| Formula | Symmetry | Case | Theory | Result | experimental value |
|---|---|---|---|---|---|
| orthorhombic LiNiCoO4 | Imma | - | r2SCAN+U | computed least direct gap 1.11 eV | - |
| hexagonal SbTeF | P63mc | - | r2SCAN+D4 | energy of formation -1.04 eV/atom | - |
| rhombohedral Ce2Rh3Si | R-3m | - | r2SCAN | net moment 0.00 μB/atom | - |
| rhombohedral Cu3TeS3Br | R3m | - | r2SCAN | density 4.98 g/cm³; cohesive energy 3.25 eV/atom | - |
| monoclinic Na2RuTaO6 | P21/c | - | HSE06 | energy of formation -1.97 eV/atom | - |
| scheelite-type NaBiMo2O8 | I-4 | - | r2SCAN | density 5.79 g/cm³; energy above competing phases -33 meV/atom; cohesive energy 5.16 eV/atom | density 5.713 g/cm³ (scheelite-type, single crystal, calculated from X-ray cell) |
| hexagonal YIrSn | P-62m | - | r2SCAN | volume 21.1 Å³/atom | - |
| monoclinic Na2CuPdCl6 | P21/m | - | r2SCAN+rVV10 | net moment 0.00 μB/atom | - |
| tetragonal BeIn2Te4 | I-4 | - | HSE06 | computed band gap 1.73 eV | - |
| tetragonal Cs2Ti2BeAs4 | P42/mcm | - | r2SCAN+rVV10 | density 4.48 g/cm³; cohesive energy 3.79 eV/atom | - |
| orthorhombic SrSc2ThO6 | Pmc21 | - | r2SCAN | energy of formation -3.79 eV/atom | - |
| hexagonal Zr2GaN | P63/mmc | - | PBE | density 6.79 g/cm³; energy above competing phases 20 meV/atom; cohesive energy 6.24 eV/atom; states at Fermi level 0.32 per eV per atom | - |
| monoclinic Fe2O3 | Cc | - | r2SCAN+U | spin polarisation of a current along its best direction 0.0 %; largest altermagnetic splitting 0.00 eV; mean altermagnetic splitting 0.000 eV; lead of the best altermagnetic order over the best other -11.7 meV per magnetic atom | - |
| triclinic Fe7O9F3 | P1 | - | r2SCAN+U | lead of parallel spins over the best other order -241 meV per magnetic atom | - |
| KTiCl3 | P63/mmc | - | r2SCAN | net moment 0.00 μB/atom | - |
| monoclinic NaSbS2 | C2/c | - | HSEsol | computed least direct gap 1.44 eV; density 3.68 g/cm³; energy above competing phases -55 meV/atom | NaSbS2 (alloy, Fm-3m): smallest direct gap 2.0 eV (film, optical absorption); NaSbS2 (β, NaCl type, high-temperature modification, Fm-3m): density 3.6 g/cm³ (X-ray density) |
| tetragonal Li2InAlSn2 | P-4m2 | - | r2SCAN | volume 23.6 Å³/atom | - |
| cubic Rb2GeF6 | - | - | HSE06 | computed band gap 8.64 eV | - |
| tetragonal MgNiMnO4 | P4122 | element: Mg | r2SCAN+U | mean binding energy of the Mg 7.22 eV per atom; mean voltage for removing all the Mg 3.61 V; swelling with the Mg, against the emptied crystal 14.0 %; energy above rivals with all the Mg removed 166 meV per atom; mean voltage of taking out all its Mg 3.61 V | - |
| orthorhombic Hf4Ta2O13 | Ima2 | - | HSE06 | energy of formation -3.33 eV/atom | - |
| orthorhombic LiB3O5 | Cmc21 | - | HSE06 | computed band gap 9.05 eV | LiB3O5 (Pna21): band gap 7.75 eV (298 K, direct) |
| TlAgSe | Pnma | - | HSE06 | computed band gap 1.16 eV | - |
| rhombohedral MgBi | R-3m | - | r2SCAN+rVV10 | energy of formation -0.20 eV/atom | - |
| LaNd2Ta3O12 | P21 | - | r2SCAN+rVV10 | shear modulus 77 GPa; Young's modulus 200 GPa | - |